{"formula": "HfO2 (hafnium oxide)", "sg": "#60", "case": "at the lattice parameters of TiO2", "xc": "revM06", "computed smallest direct gap [eV]": 8.569, "expt.": "unstrained HfO2 (phase not stated): smallest direct gap = 5.9 eV"}
{"formula": "alpha-PbO2-type tin dioxide", "xc": "LAK", "computed smallest direct gap [eV]": 2.232, "expt.": "SnO2 (Pbcn): band gap = 3.74 eV (film, optical transmission)"}
{"formula": "Na3PO4 (trisodium phosphate)", "sg": "#121", "xc": "DD-r2SCANH", "computed smallest direct gap [eV]": 8.764}
{"formula": "Pd3HgO6", "sg": "Cmmm", "xc": "DFT-HSE06", "computed smallest direct gap [eV]": 1.222}
{"formula": "LiTaIrIn", "sg": "#216", "xc": "DFT-HSE06", "computed smallest direct gap [eV]": 1.974}
{"formula": "CsAgF2", "sg": "#166", "xc": "DFT-HSE06", "computed smallest direct gap [eV]": 5.250}
{"formula": "ordered Hf0.5Ti1.5SnC3", "sg": "#156", "xc": "B1WC", "computed smallest direct gap [eV]": 1.986}
{"formula": "K2NbSbO6", "sg": "Fm-3m", "xc": "DFT-HSE06", "computed smallest direct gap [eV]": 4.019}
{"formula": "scheelite-type yttrium orthovanadate", "xc": "DFT-HSE06", "computed smallest direct gap [eV]": 4.398, "expt.": "YVO4 (I41/amd): band gap = 3.8 eV"}
{"formula": "ordered In0.25Al0.75P0.5Sb0.5", "sg": "#156", "xc": "DFT-HSE06", "computed smallest direct gap [eV]": 0.994, "hole mass (harmonic mean over directions) [m_e]": 0.265}
{"formula": "zincblende Si0.5Ge0.5", "xc": "r2SCANh", "computed smallest direct gap [eV]": 2.700}
{"formula": "ordered Mg0.5Cd0.25Zn0.25Te", "sg": "#8", "case": "+0.75% axial strain in the [010] direction", "xc": "DFT-HSE06", "computed smallest direct gap [eV]": 2.311}
{"formula": "SbSO", "sg": "#139", "case": "-2% axial strain in the [110] direction", "xc": "HISS", "remark": "doubtful", "computed smallest direct gap [eV]": 1.562}
{"formula": "MgPb2SnS4", "sg": "#10", "case": "ε = +2.4% along [100], all other strain components zero", "xc": "DFT-HSE06", "computed smallest direct gap [eV]": 0.315}
{"formula": "BN (boron nitride)", "sg": "#160", "xc": "DFT-PBEsol", "computed smallest direct gap [eV]": 7.300, "expt.": "BN (hexagonal (layered), P63/mmc): smallest direct gap = 6.42 eV (film, 300 K, photocurrent excitation spectroscopy)"}
{"formula": "In2GaP3", "sg": "#119", "case": "at 2 GPa", "xc": "DFT-PBEsol", "computed smallest direct gap [eV]": 0.897}
{"formula": "BeZn2STe2", "sg": "#186", "case": "+3% biaxial (11-20) strain at constant perpendicular cell length", "xc": "HSE12s", "computed smallest direct gap [eV]": 1.283}
{"formula": "Ba3MgO4", "sg": "#65", "xc": "DFT-HSE06", "computed smallest direct gap [eV]": 3.155}
{"formula": "Ba2SrAs2", "sg": "#164", "xc": "PBEsol+D3(BJ)", "computed smallest direct gap [eV]": 0.624}
{"formula": "wurtzite gallium phosphide", "sg": "#186", "case": "-0.75% isotropic strain within the (11-20) plane", "xc": "DFT-PBEsol", "computed smallest direct gap [eV]": 1.224, "expt.": "GaP (P63mc): band gap = 2.19 eV (nanostructure, film, 10 K, photoluminescence excitation)"}
{"formula": "MgCd3Se4", "sg": "P-43m", "case": "on the lattice of MgCd3S4", "xc": "B3PW91", "computed smallest direct gap [eV]": 2.728}
{"formula": "TaRu2In", "sg": "#225", "xc": "DFT-HSE06", "remark": "doubtful", "computed smallest direct gap [eV]": 0.496}
{"formula": "BaSrScNbO6", "sg": "#8", "case": "-0.5% isotropic strain within the (001) plane", "xc": "DFT-HSE06", "computed smallest direct gap [eV]": 4.420}
{"formula": "SrPbF6 (strontium hexafluoroplumbate)", "sg": "#149", "xc": "DFT-HSE06", "computed smallest direct gap [eV]": 5.977}
{"formula": "GaAl2N3", "sg": "#119", "case": "at 6 GPa", "xc": "DFT-HSE06", "computed smallest direct gap [eV]": 4.816, "expt.": "GaAl2N3 (alloy, P63mc): band gap = 4.87 eV (film, optical transmittance and reflectance)"}
{"formula": "Sr6Se3TeS2", "sg": "#12", "xc": "r2SCAN0", "computed smallest direct gap [eV]": 3.877}
{"formula": "SnSeS4", "sg": "#10", "case": "at 8 GPa", "xc": "DFT-HSE06", "computed smallest direct gap [eV]": 2.045}
{"formula": "RbMgAgTe2", "sg": "#119", "xc": "TASK", "computed smallest direct gap [eV]": 3.216}
{"formula": "ZnSiN2 (zinc silicon nitride)", "sg": "#160", "case": "-1.5% isotropic strain within the (10-10) plane", "xc": "HSE06+D3(BJ)", "computed smallest direct gap [eV]": 2.099}
{"formula": "In5AlP4As2", "sg": "P3m1", "xc": "DFT-HSE06", "computed smallest direct gap [eV]": 1.097}
{"formula": "WOCl4 (tungsten oxytetrachloride)", "sg": "#79", "case": "+1% isotropic strain within the (001) plane", "xc": "DFT-HSE06", "computed smallest direct gap [eV]": 2.663}
{"formula": "KLaO2", "sg": "#166", "xc": "DFT-HSE06", "computed smallest direct gap [eV]": 5.267}